Q: What does DFT-HSE06 give for orthorhombic Nb1 Ru2 Ta2 W1 (space group Cmmm) (uniaxial strain ε = -1.5% along [001])?
A: The mean density of states in a window of roughly ±0.2 eV centred on EF is 0.387 states/eV per atom, the strain energy per atom is 4.612 meV/atom and the longitudinal stress in uniaxial tension (+) or compression (−) is -6.147 GPa.

Task: estimate the DFT-PBEsol result for Pt3ZnGa2 (space group P4/mmm).
Answer: mean density of states in a window of roughly ±0.2 eV centred on EF 0.293 states/eV per atom, single-crystal elastic constant C11 209.9 GPa, single-crystal elastic constant C12 217.4 GPa, single-crystal elastic constant C13 136.9 GPa, single-crystal elastic constant C33 357.5 GPa and single-crystal elastic constant C44 32.95 GPa

Q: What does HISS+SOC give for LaAuIn5 (space group P4/mmm)?
A: The mean density of states in a window of roughly ±0.2 eV centred on EF is 0.311 states/eV per atom.

Q: What does DFT-r2SCAN give for orthorhombic Al1 Fe1 (space group Imma) (+3% biaxial strain parallel to (001), zero out-of-plane strain)?
A: The mean density of states in a window of roughly ±0.2 eV centred on EF is 0.573 states/eV per atom, the mean Fermi velocity ⟨vF⟩ is 3.838 10⁵ m/s, the spin polarization near EF is -58.34 %, the max. atomic spin moment ms is 2.540 Bohr magnetons, the strain energy per atom is 22.31 meV/atom and the average in-plane stress (tensile positive) is 8.645 GPa.
Experimentally, unstrained Al1 Fe1 (Pm-3m) has an ordered moment of 0 μB (for Fe).

Q: What does rSCAN give for cubic Cu3 Hf1 (space group Pm-3m)?
A: The mean density of states in a window of roughly ±0.2 eV centred on EF is 0.930 states/eV per atom and the mean Fermi velocity ⟨vF⟩ is 3.736 10⁵ m/s.

Q: What does DFT-PBEsol give for WRu (space group Pmma) (on the lattice of WPt)?
A: The mean density of states in a window of roughly ±0.2 eV centred on EF is 1.237 states/eV per atom and the mean Fermi velocity ⟨vF⟩ is 3.478 10⁵ m/s.

Q: What does DFT (LDA) give for orthorhombic Ca2 Ir1 N2 Rh1 (space group Pmmm) (at the lattice parameters of Sr2IrRhN2)?
A: The mean density of states in a window of roughly ±0.2 eV centred on EF is 0.362 states/eV per atom.

Q: What does HISS+SOC give for trigonal Ga1 P4 Sb3 (space group P3m1) (at the lattice parameters of In3GaP4)?
A: The mean density of states in a window of roughly ±0.2 eV centred on EF is 0.262 states/eV per atom.

Q: What does OFR2 give for hexagonal C1 Si3 (space group P63mc)?
A: The mean density of states in a window of roughly ±0.2 eV centred on EF is 0.146 states/eV per atom.

Q: What does DFT-r2SCAN give for NiAs-type AlAs ((0001) plane strained biaxially by +1.2%)?
A: The mean density of states in a window of roughly ±0.2 eV centred on EF is 0.133 states/eV per atom, the strain energy per atom is 2.885 meV/atom and the average in-plane stress (tensile positive) is 2.211 GPa.

Q: What does DFT (LDA) give for SnGeS4 (space group Cmmm)?
A: The mean density of states in a window of roughly ±0.2 eV centred on EF is 0.154 states/eV per atom.

Q: What does DFT-HSE06 give for CuLi (space group Pm-3m) (on the lattice of PdLi)?
A: The mean density of states in a window of roughly ±0.2 eV centred on EF is 0.256 states/eV per atom and the mean Fermi velocity ⟨vF⟩ is 10.94 10⁵ m/s.

Q: What does BLYP give for tetragonal Al1 Cd1 Ir2 (space group P4/mmm)?
A: The mean density of states in a window of roughly ±0.2 eV centred on EF is 0.452 states/eV per atom and the mean Fermi velocity ⟨vF⟩ is 5.930 10⁵ m/s.

Q: What does OFR2 give for rhombohedral ordered CaMg1.5Zn0.5 (space group R-3m)?
A: The mean density of states in a window of roughly ±0.2 eV centred on EF is 0.646 states/eV per atom.

Q: What does DFT (LDA) give for orthorhombic ordered Ti0.25Zr0.75 (space group Pmm2)?
A: The mean density of states in a window of roughly ±0.2 eV centred on EF is 1.176 states/eV per atom.

Task: estimate the DFT-r2SCAN result for hexagonal B6 Ti2 V1 (space group P6/mmm).
Answer: mean density of states in a window of roughly ±0.2 eV centred on EF 0.262 states/eV per atom

Q: What does TPSS give for monoclinic ordered TiS1.5Se0.5 (space group Pm)?
A: The mean density of states in a window of roughly ±0.2 eV centred on EF is 0.180 states/eV per atom.

Q: What does WC give for B2 PdIn?
A: The mean density of states in a window of roughly ±0.2 eV centred on EF is 0.365 states/eV per atom and the mean Fermi velocity ⟨vF⟩ is 9.633 10⁵ m/s.

Q: What does DFT (LDA) give for tetragonal Ge3 La1 Mg4 (space group P4/mmm) (at the lattice parameters of SrMg4Ge3)?
A: The mean density of states in a window of roughly ±0.2 eV centred on EF is 0.325 states/eV per atom.

Task: estimate the HISS result for tetragonal Mg3 Sc4 Ta1 (space group P4/mmm).
Answer: mean density of states in a window of roughly ±0.2 eV centred on EF 0.602 states/eV per atom

Task: estimate the r2SCAN+rVV10 result for ScRh2Ag (space group P4/mmm).
Answer: mean density of states in a window of roughly ±0.2 eV centred on EF 1.164 states/eV per atom and mean Fermi velocity ⟨vF⟩ 3.104 10⁵ m/s

Q: What does DFT (LDA) give for cubic Cr1 Mn2 Ni1 (space group Fm-3m) (+3.6% biaxial strain parallel to (001), zero out-of-plane strain) (remark: doubtful)?
A: The mean density of states in a window of roughly ±0.2 eV centred on EF is 1.170 states/eV per atom, the mean Fermi velocity ⟨vF⟩ is 1.856 10⁵ m/s, the spin polarization near EF is -61.97 %, the max. atomic spin moment ms is 2.181 Bohr magnetons, the strain energy per atom is 35.51 meV/atom and the average in-plane stress (tensile positive) is 14.08 GPa.

Task: estimate the optB88-vdW result for tetragonal Al1 Sn2 Y1 (space group I4/mmm) (at the lattice parameters of MgYSn2).
Answer: mean density of states in a window of roughly ±0.2 eV centred on EF 0.441 states/eV per atom and mean Fermi velocity ⟨vF⟩ 7.568 10⁵ m/s

Task: estimate the MS0 result for monoclinic Bi2 Ca1 Mn2 (space group P21/m) (remark: not the ground state).
Answer: mean density of states in a window of roughly ±0.2 eV centred on EF 0.520 states/eV per atom, spin polarization near EF -12.91 % and max. atomic spin moment ms 3.807 Bohr magnetons
As measured, Bi2 Ca1 Mn2 (P-3m1) has an ordered moment of 3.85 μB (for Mn, at 5 K, by neutron diffraction, on a powder).